When K3NaSn3Se8 in P4/nbm is calculated with HSE06, the calculated direct gap E_g^dir is 2.48 eV.

We ran evGW0 on B3 BeSe (at the r²SCAN equilibrium geometry) and found that its calculated direct gap E_g^dir is 6.20 eV. Experimentally, BeSe (F-43m) has a smallest direct gap of 5.5 eV (zincblende, direct gap at zone centre).

When NaCl-type BaO (at the r²SCAN equilibrium geometry) is calculated with evGW0, the calculated direct gap E_g^dir is 4.06 eV. Experiment gives it a smallest direct gap of 3.98 eV (NaCl type, single crystal, 2 K, direct gap at X point).

We ran B3LYP on Mg3Sb2 in #164 and found that its calculated direct gap E_g^dir is 2.05 eV.

We ran HSE06 on orthorhombic LaScO3 in Pnma and found that its calculated direct gap E_g^dir is 5.87 eV. Measurements on it find a band gap of 6.0 eV (onset of optical conductivity).

We ran B3LYP on Hg7InS6Cl5 in P-1 (remark: it relaxed far from the starting structure) and found that its calculated direct gap E_g^dir is 2.65 eV.

We ran PBEsol on Sr4V2O4(Se2O5)(SeO3)4 in #43 and found that its calculated direct gap E_g^dir is 2.69 eV. As measured, it has a band gap of 2.66 eV (powder, UV-vis diffuse reflectance).

We ran DD-r2SCANH with spin-orbit coupling on LaCuOTe in #129 (at the r²SCAN equilibrium geometry) and found that its calculated direct gap E_g^dir is 2.12 eV. Measurements on it find a band gap of 2.31 eV (P4/nmm, 298 K, bulk).

We ran HISS on Pb2NbO2(SeO3)2Cl in #4 (at the r²SCAN equilibrium geometry) and found that its calculated direct gap E_g^dir is 4.34 eV.

We ran PBE0 on K2Ce(PO4)2 in #141 (at the r²SCAN equilibrium geometry) and found that its calculated direct gap E_g^dir is 3.93 eV. Experiment gives K2Ce(PO4)2 (P21/c) a band gap of 2.46 eV (optical absorption).

We ran BEEF-vdW on galena (PbS) in #225 and found that its calculated direct gap E_g^dir is 0.71 eV. In experiments on PbS (Fm-3m), the smallest direct gap is 0.41 eV (rocksalt, 300 K, direct).

When orthorhombic PdSe2 in #61 (at the r2SCAN+rVV10 geometry) is calculated with HSE06, the calculated direct gap E_g^dir is 1.24 eV.